* Cs2TaNbO6 (cesium tantalum niobium oxide) in Pmm2: WC (remark: doubtful) hole effective mass mh* harmonically averaged over directions 1.579 m_0
* TlPbI3 (thallium lead iodide) in Cmcm: DFT-PBE hole effective mass mh* harmonically averaged over directions 0.810 m_0
* Ba2ZrSnO6 (barium zirconium tin oxide) in P4/mmm: LAK (remark: doubtful) hole effective mass mh* harmonically averaged over directions 1.152 m_0
* RbSn2P3O12 in R-3, -0.8% uniaxial strain along [0001]: DFT-r2SCAN (remark: doubtful) hole effective mass mh* harmonically averaged over directions 7.019 m_0
* Mg2GeSiO6 in Cc: TPSS hole effective mass mh* harmonically averaged over directions 3.777 m_0
* LaAgTi2O6 (lanthanum silver titanium oxide) in P4/mmm, ε_biax = +3.6% in the (001) plane, all other strains zero: DFT-PBE (remark: doubtful) hole effective mass mh* harmonically averaged over directions 1.647 m_0, elastic strain energy 35.37 meV/atom
* SiO2 in P6222, biaxially strained by +1.5% in the (10-10) plane: DFT-PBEsol (remark: doubtful) hole effective mass mh* harmonically averaged over directions 3.033 m_0
* GaTe (gallium telluride), free-standing 2D crystal: PW91 (remark: doubtful) hole effective mass mh* harmonically averaged over directions 2.219 m_0
* MgZnAl4O8 (magnesium zinc aluminum oxide) in F-43m, external pressure of 20 GPa: SCAN hole effective mass mh* harmonically averaged over directions 1.154 m_0
* HfSn2SiO8 in Cmm2: DFT (LDA) hole effective mass mh* harmonically averaged over directions 1.674 m_0
* InGa2AlO6 (indium gallium aluminum oxide) in R3: DFT-r2SCAN (remark: doubtful) hole effective mass mh* harmonically averaged over directions 1.749 m_0
* Mg2TiGeO6 in R3, uniaxial [0001] strain of +1.6%, laterally clamped: DFT (LDA) hole effective mass mh* harmonically averaged over directions 1.456 m_0
* Mo4SSe7 in P3m1, biaxially strained by +1% in the (0001) plane: r2SCAN+D3(BJ) hole effective mass mh* harmonically averaged over directions 1.005 m_0, elastic strain energy 2.674 meV/atom, average in-plane stress (tensile positive) 2.261 GPa
* CdZnPt2F12 (cadmium zinc platinum fluoride) in P-1, biaxially strained by -4.5% in the (001) plane: DFT-PBE hole effective mass mh* harmonically averaged over directions 3.230 m_0, elastic strain energy 9.329 meV/atom, average in-plane stress (tensile positive) -2.233 GPa
* AlB2P2As in I-4m2: DFT-PBE hole effective mass mh* harmonically averaged over directions 0.288 m_0, GH 89.83 GPa, modulus of elasticity (Hill average) 213.9 GPa, single-crystal elastic constant C11 243.8 GPa, single-crystal elastic constant C12 25.44 GPa
* Ge3Se2S4 in P-1: r2SCAN+D3(BJ) (remark: doubtful) hole effective mass mh* harmonically averaged over directions 0.805 m_0
* GaB2N2P in Cm: rVV10 hole effective mass mh* harmonically averaged over directions 1.300 m_0
* Cu4ICl3 in P-43m, ε_biax = -3% in the (111) plane, all other strains zero: GFN1-xTB (tight binding) hole effective mass mh* harmonically averaged over directions 1.619 m_0, elastic strain energy 17.14 meV/atom, average in-plane stress (tensile positive) -4.219 GPa
* Pb3SeO6 in Cmcm: rVV10 (remark: doubtful) hole effective mass mh* harmonically averaged over directions 3.144 m_0
* HfZrTi2O8 (hafnium zirconium titanium oxide) in Pmmm, ε_biax = +2% in the (001) plane, all other strains zero: DFT-PBE hole effective mass mh* harmonically averaged over directions 2.491 m_0, elastic strain energy 15.86 meV/atom, average in-plane stress (tensile positive) 10.20 GPa
* cubic KCdF3, external pressure of 6 GPa: DFT-r2SCAN (remark: doubtful) hole effective mass mh* harmonically averaged over directions 0.936 m_0
* MgSn2ZnO4 in Imm2, at 3 GPa: r2SCAN+rVV10 (remark: doubtful) hole effective mass mh* harmonically averaged over directions 0.332 m_0
* LiCdPO4 in I-4: DFT-r2SCAN hole effective mass mh* harmonically averaged over directions 3.921 m_0
* 2H-WSe2, +3% [1-100]/[0001] shear strain: PBE+D3(BJ) hole effective mass mh* harmonically averaged over directions 0.829 m_0, elastic strain energy 1.268 meV/atom, shear component of the stress tensor 0.661 GPa [experiment: WSe2 (1H monolayer, P63/mmc): hole mass = 0.4 m_e (monolayer, doped, scanning SET compressibility)]
* M'-YTaO4: DFT-PBEsol hole effective mass mh* harmonically averaged over directions 2.071 m_0
* Lu4Ti3O12 (lutetium titanium oxide) in R-3, biaxially strained by -1% in the (0001) plane: DFT-PBEsol (remark: doubtful) hole effective mass mh* harmonically averaged over directions 0.954 m_0
* cubic SrTiO3 in Pm-3m, external pressure of 7.5 GPa: DFT-PBEsol (remark: doubtful) hole effective mass mh* harmonically averaged over directions 1.078 m_0
* MgHgIn4S8 (magnesium mercury indium sulfide) in F-43m: GLLB-SC hole effective mass mh* harmonically averaged over directions 1.245 m_0
* Cd4SSe2Te in Cm, uniaxial [010] strain of -3%, laterally clamped: DFT-PBE hole effective mass mh* harmonically averaged over directions 0.150 m_0, uniaxial stress σ (positive in tension) -2.209 GPa
* KScHf2O6 (potassium scandium hafnium oxide) in Amm2: DFT-r2SCAN hole effective mass mh* harmonically averaged over directions 1.758 m_0
* GaAlN2 (gallium aluminum nitride) in Pmc21, uniaxial [010] strain of -3%, laterally clamped: DFT-r2SCAN hole effective mass mh* harmonically averaged over directions 0.694 m_0, elastic strain energy 11.99 meV/atom, uniaxial stress σ (positive in tension) -11.92 GPa
* Cd5BeS3Se3 in P3m1: DFT-r2SCAN hole effective mass mh* harmonically averaged over directions 0.403 m_0, GH 16.68 GPa, modulus of elasticity (Hill average) 45.66 GPa, single-crystal elastic constant C11 79.20 GPa, single-crystal elastic constant C12 45.20 GPa